First-principles data

Formula	Space group	System	Theory	Calculated VBM–CBM gap [eV]	lab value
YScAgCu	-	thin film exposing the (110) face, film thickness ~10 Å	HSE	0.0	-
monoclinic PdNiSn	P2₁/m, monoclinic	-	PBEsol+DMFT	0.0	-
tetragonal Sc₄CoCu₃ (110) surface	P4/mmm, tetragonal	8.9 Å thick film	HISS	0.0	-
monoclinic Hf₂MoTi₂S₅Se₅	Cm, monoclinic	-	PBEsol+DMFT	0.0	-
TiZn₃	-	thin film exposing the (0001) face, film thickness ~8 Å	SCAN+rVV10	0.0	-
cubic LiZrPtGa (110) surface	F4̄3m, cubic	4.4 Å thick film	WC	0.0	-
monoclinic W₂ReS₄Se₂	Cm, monoclinic	two-dimensional (2D) nanosheet, 2-layer stack	DFT-LDA	0.0	-
rhombohedral Au₂GeSb	R3̄m, rhombohedral	-	SCAN+rVV10	0.0	-
tetragonal SrCo₂Sb₂ (101) surface	I4/mmm, tetragonal	8.0 Å thick film	GGA-PBEsol	0.0	-
tetragonal LuPb₂ (101) surface	I4/mmm, tetragonal	14.5 Å thick film	HSE	0.0	-
tetragonal HfZrAg	P4/mmm, tetragonal	-	GGA-PBEsol	0.0	-
trigonal MgZn₂O₃ (112̄0) surface	P3̄m1, trigonal	6.0 Å thick film	HSE	2.2	MgZn2O3 (alloy, P63mc): band gap 3.99 eV (film, optical transmission)